Calculated properties

With PBEsol, we obtain for a Be atom occupying a Ge lattice site (Be_Ge) (site 2 of 2) in hexagonal iron monogermanide (sublattice concentration 1/18) a unit-cell parameter a of 4.883 angstrom, a unit-cell edge length c of 3.969 angstrom, a mean distance between the dopant and its 6 nearest neighbours of 2.411 angstrom and a relative variation of the volume per atom of -0.742 %. Calculations on a P atom occupying an As lattice site (P_As) (site 3 of 3) in In8As7Sb (space group R3, no. 146) (sublattice concentration 1/14) with r2SCAN yield a unit-cell parameter a of 10.65 angstrom, a unit-cell edge length c of 13.01 angstrom, a mean distance between the dopant and its 4 nearest neighbours of 2.625 angstrom and a relative variation of the volume per atom of -0.654 %. With HSE06, we obtain for CsRb2Au3Sb2 (space group C2/m, no. 12) a theoretical energy band gap of 1.52 eV. In experiments on K3NaP2O6F2 (P-3m1), a = 5.761, c = 7.374 Å (diffraction). Calculations on K3NaP2O6F2 (space group P-3m1) with HSE06 yield a unit-cell parameter a of 5.789 angstrom and a unit-cell edge length c of 7.425 angstrom. With PET-OMat-S (machine-learned potential), we obtain for HfZr5N6 (space group P-62m, no. 189) a bulk elastic modulus of 209 GPa. With rVV10, we obtain for a neutral Au monovacancy (V_Au) (site 1 of 2) in AuGaTe2 (space group P1, no. 1) (32-atom supercell, referenced to the pure elements) a ΔEf of 0.37 eV. Calculations on Ti substituting for Ga (site 1 of 2) in MnGa2S3Te (space group P1) (1 in 10) with SOGGA yield a total magnetization of the cell of 24 μ_B and a largest atomic spin magnetic moment of 4.197 μ_B. With MACE-MPA-0 (machine-learned potential), we obtain for Th3NpO4Se4 (space group I4mm, no. 107) a S-wave velocity of the polycrystalline material of 2.206 km s⁻¹ and a ΘD (elastic) of 276.3 K. Calculations on Al substituting for Zn (site 3 of 3) in HgZn3Te4 (space group R3m) (16.7% Al) with HSE06 (remark: doubtful) yield a theoretical widest band gap in the vicinity of the Fermi level of 0.354 eV. When undoped KTaO3 (perovskite, Pm-3m) is measured, the band gap is 3.6 eV. Calculations on a neutral O monovacancy (V_O) (site 2 of 3) in potassium metatantalate (KTaO3) (space group C2/m, no. 12) (periodic cell with 30 atoms) with HSE06 yield a theoretical widest band gap in the vicinity of the Fermi level of 3.168 eV, a theoretical occupied-unoccupied gap of 1.516 eV and a total magnetization of the cell of 2 μ_B. With MS-B86bl, we obtain for WFeCo2 (space group P4/mmm) a DOS near EF (about ±0.4 eV) of 0.673 states/eV per atom. With PBEsol, we obtain for Ag4Cu2Ni3 (space group Cm, no. 8) an average volume per atom of 13.4 Å³/atom. With r2SCAN, we obtain for a P atom occupying an O lattice site (P_O) (3-fold site) in β-hafnium molybdate (sublattice concentration 1/32) a theoretical widest band gap in the vicinity of the Fermi level of 1.203 eV and a theoretical occupied-unoccupied gap of 1.203 eV. With rev-vdW-DF2, we obtain for AuCoF6 (space group P-1, no. 2) an average volume per atom of 13.5 Å³/atom. Calculations on a (100) slab of Mg2Pd3Zn4 (space group C2/m, no. 12) (film thickness 8.3 Å) with PBEsol yield a DOS near EF (about ±0.2 eV) of 0.336 states/eV per atom. With PBEsol, we obtain for O substituting for B (site 1 of 5) in MgB7 (space group C2/m) (1 in 56) (remark: doubtful) a total magnetization of the cell of 0.321 μ_B and a largest atomic spin magnetic moment of 0.027 μ_B. With HSE06, we obtain for a Hg atom occupying a Cd lattice site (Hg_Cd) (site 3 of 4) in MgCd2STe2 (space group Cm, no. 8) (sublattice concentration 1/12) a theoretical widest band gap in the vicinity of the Fermi level of 1.580 eV and a theoretical occupied-unoccupied gap of 1.580 eV. Calculations on the (101) surface of Zr4Ru (space group I4/m) (12.1 Å film) with rev-vdW-DF2 yield a WF of 3.46 eV. Calculations on a (100) slab of B2NP (space group P-4m2, no. 115) (film thickness 10.1 Å) with HISS yield an electron affinity (EA) of 4.51 eV. Calculations on Y4CoPd (space group C2/c, no. 15) with LDA yield a DOS near EF (about ±0.4 eV) of 1.167 states/eV per atom. With PBEsol, we obtain for Cd8PS5Te2 (space group P-42m, no. 111) (well-separated dopants) (remark: doubtful) a total magnetization of the cell of 0.456 μ_B and a largest atomic spin magnetic moment of 0.088 μ_B. Calculations on a neutral Ti monovacancy (V_Ti) (site 1 of 2) in ZrTi3Pd12 (space group P4/mmm, no. 123) (32-atom supercell, referenced to the pure elements) with MACE-MPA-0 (machine-learned potential) yield a ΔEf of 2.57 eV. Calculations on a P atom occupying an O lattice site (P_O) (site 2 of 2) in CaNi4O8 (space group R-3m, no. 166) (with 3.12% phosphorus) with HSE06 (remark: doubtful) yield a theoretical widest band gap in the vicinity of the Fermi level of 1.430 eV and a theoretical occupied-unoccupied gap of 1.430 eV. Calculations on rhombohedral nickel subselenide (space group R32, no. 155) with v2-sregTM yield a DOS near EF (about ±0.2 eV) of 0.432 states/eV per atom. Calculations on a Ga atom occupying a Zn lattice site (Ga_Zn) (site 2 of 2) in CdHgZnS3 (space group Pmm2, no. 25) (sublattice concentration 1/4) with r²SCAN-L yield a theoretical widest band gap in the vicinity of the Fermi level of 0.743 eV and a theoretical occupied-unoccupied gap of 0.000 eV. With r2SCAN, we obtain for a (100) slab of B5As3Sb2 (space group C2, no. 5) (film thickness 7.8 Å) an average nearest-neighbor distance of 1.970 angstrom, a slab thickness between the outermost nuclei of 7.334 angstrom and a separation of the closest pair of atoms of 1.590 angstrom. Calculations on Zr3FeCo2Ga3 (space group P-62m) with WC yield a DOS near EF (about ±0.4 eV) of 0.793 states/eV per atom, a spin polarisation in the vicinity of the Fermi level of -8.03 % and a largest atomic spin magnetic moment of 0.881 μ_B. With LDA, we obtain for CaNi2Ga (space group P6_3/mmc, no. 194) (remark: doubtful: it includes the strain energy of another functional's geometry) a ΔHf of -0.36 eV per atom. Calculations on LaAg9Zn3 (space group P-1, no. 2) with BEEF-vdW yield a DOS near EF (about ±0.4 eV) of 0.411 states/eV per atom. With PBEsol, we obtain for a neutral Zr antisite on the Zn site (Zr_Zn) in ZrCu2Zn (space group Fm-3m, no. 225) (periodic cell with 32 atoms) a DOS near EF (about ±0.4 eV) of 0.506 states/eV per atom. With LDA, we obtain for the (110) surface of CoAsO4 (space group Imma) (10.0 Å film) an electron affinity (EA) of 5.77 eV. Calculations on a (11-20) slab of TlO3Cl (space group R3m, no. 160) (film thickness 8.9 Å) with r2SCAN yield a theoretical direct gap Eg,dir of 4.737 eV.